DFT results

When neutral Ta_Al in aluminum tantalate (AlTaO4) (space group I41md, no. 109) (36 atoms/cell) is calculated with mBJ, the calculated widest gap near the Fermi level is 3.159 eV and the calculated gap between filled and empty levels is 0.597 eV.
We ran SCAN on a (101) surface slab of platinum(II) sulfide (PtS) (thickness ~9 Å, O replacing the outermost S atoms) and found that its ionization potential is 5.40 eV.
We ran AM05 on a N2ScY(110) slab (space group P4/mmm, no. 123) (4.7 Å thick) (remark: doubtful: it includes the strain energy of another functional's geometry) and found that its surface energy is 1.03 J/m2.
We ran PET-OMat-S (machine-learned potential) on the (11-20) surface of NiTeSe (space group P3m1) (9.3 Å film) and found that its surface energy is 0.60 J/m2.
When alpha-thorium disilicide is calculated with DFT-PBEsol, the calculated band gap is 0.00 eV. Measurements on ThSi2 (I41/amd) find a band gap of 0 eV (ThSi2 type (tI12), a metal, no gap).
We ran DFT-PBE on neutral V_Hf in HZO (HfZrO4) (space group P-4m2, no. 115) (24 atoms/cell) and found that its net spin moment of the cell is 4.001 μB and its largest spin moment on one atom is 0.577 μB.
We ran LAK on neutral V_N in zirconium nitride (ZrN) (space group Cmcm, no. 63) ((10-10) biaxial strain ε = +2.25%, 32-atom cell, Zr-rich limit) (remark: doubtful: it includes the strain energy of another functional's geometry) and found that its formation energy is -0.05 eV.
When neutral V_Sn in Ge3Se3SnTe (space group Pm, no. 6) (32-atom cell, μ_i = μ_i(pure element)) is calculated with rVV10, the formation energy is 1.52 eV.
When Al_Ga (next to 4 Sb) in AsGa2In2Sb3 (space group P1, no. 1) (1 in every 8 substituted) is calculated with r2SCAN+D3(BJ) (remark: doubtful: it includes the strain energy of another functional's geometry), the substitution energy is -0.05 eV.
We ran r2SCAN+D3(BJ) on a neutral W vacancy (next to 2 Mo, 1 S and 5 Te) in W3MoS4Te4 (space group Pm) (24-atom cell, from the pure elements) and found that its formation energy is 2.14 eV.
When a Li2NbO6Ta(11-20) slab (space group R-3, no. 148) (7.8 Å thick) is calculated with DFT-PBE, the surface energy is 1.12 J/m2.
When a (101)-oriented surface of lanthanum oxytelluride (La2O2Te) (space group I4/mmm, no. 139) (3.9 Å thick) is calculated with DFT-PBE, the mean distance to the nearest neighbour is 2.442 Å, the distance between the film's outermost nuclei is 2.045 Å and the shortest distance between two atoms is 2.249 Å.
When a 2D sheet of indium monotelluride (InTe) (space group R3m, no. 160) (layer count 2) is calculated with hybrid DFT (HSE06) (remark: doubtful), the electron affinity is 3.77 eV.
When PtS4Sn (space group C2/m, no. 12) is calculated with rev-vdW-DF2, the formation energy is -0.51 eV/atom.
When a (11-20) surface slab of Cd2Sb2Sr (thickness ~9 Å, As replacing the outermost Sb atoms) is calculated with DFT-PBEsol, the electron affinity is 3.32 eV.
We ran DFT-PBE on a (100)-oriented surface of tellurium trioxide (TeO3) (space group Pnma, no. 62) (13.2 Å thick) and found that its mean distance to the nearest neighbour is 1.906 Å, its distance between the film's outermost nuclei is 13.82 Å and its shortest distance between two atoms is 1.780 Å.
When Ca4Hf3S12Zr (space group Pm, no. 6) is calculated with MACE-MPA-0 (machine-learned potential), the formation energy is -1.75 eV/atom.
When an AlAsGaSb(11-20) slab (space group R3m, no. 160) (6.3 Å thick) is calculated with r2SCAN+D3(BJ), the ionization potential is 5.17 eV.
We ran DFT-PBEsol on a ferroelectric orthorhombic hafnium oxide(100) slab (7.8 Å thick) and found that its electron affinity is 3.11 eV. In the lab, HfO2 (phase not stated) shows an electron affinity of 2.5 eV.
When Ba2SnPbZr4O12 (space group Amm2) is calculated with MACE-MPA-0 (machine-learned potential), the elastic Debye temperature is 402.7 K.
We ran DFT-PBEsol on NNbTa (space group P3m1, no. 156) (remark: without LO-TO splitting) and found that its highest zone-center phonon is 560 cm-1.
We ran DFT-PBE on Au substituting for Ru in Ru (space group Fm-3m) (1 in 27) and found that its density of states within about 0.4 eV of the Fermi level is 1.058 states/eV per atom.
We ran DFT (r2SCAN) on a N5Ti4Zr(001) slab (space group Immm, no. 71) (15.1 Å thick) and found that its work function is 2.88 eV.
When AlCu2GaS4 (space group I-4, no. 82) is calculated with DFT (r2SCAN), the highest zone-centre vibration of the computed cell is 437.1 cm⁻¹ and the energy of mixing from CuAlS2 and CuGaS2 in the I-42d structure is 1.184 meV/atom.
When Pt_Fe (12-fold site) in diiron arsenide (Fe2As) (space group P4/nmm, no. 129) (1 in every 16 substituted) is calculated with DFT-PBEsol, the substitution energy is 0.56 eV.
When GeSi2Sn (space group P3m1, no. 156) is calculated with DFT (r2SCAN), the lattice constant a is 4.070 Å, the lattice constant c is 6.741 Å, the density is 4.251 g/cm³, the mean distance to the nearest neighbour is 2.433 Å and the shortest distance between two atoms other than H is 2.361 Å.
When neutral V_Si (next to 6 As, 3 Co and 1 Ni) in As2CoNiSi2 (space group R3m, no. 160) (24-atom cell, μ_i = μ_i(pure element)) is calculated with PET-MAD-S 1.6 (machine-learned potential), the formation energy is -0.83 eV.
When BiFe2SbV2 (space group P-4m2, no. 115) is calculated with DFT-PBEsol, the bulk modulus is 167 GPa.
When a LiMg2Sn(010) slab (space group Cm, no. 8) (6.5 Å thick) is calculated with PET-OMat-S (machine-learned potential), the surface energy is 0.53 J/m2.
When Ba3Si4 (space group P42/mnm, no. 136) is calculated with DFT (r2SCAN), the lattice constant a is 8.580 Å and the lattice constant c is 11.90 Å. In experiments on Ba3Si4 (P42/mnm), a = 8.523, c = 11.832 Å.
When Al3As3Ga3P2Sb (space group Cm, no. 8) is calculated with DFT-PBEsol, the hole mass (harmonic mean over directions) is 0.217 m_e and the energy of mixing from Ga6P2As3Sb and Al6P2As3Sb in the Cm structure is -1.319 meV/atom.
When dizirconium silicide (Zr2Si) (space group I4/mcm, no. 140) is calculated with AM05 (remark: doubtful: it includes the strain energy of another functional's geometry), the formation energy is -0.88 eV/atom. Measurements on it find a formation enthalpy of -210 kJ/mol (298 K).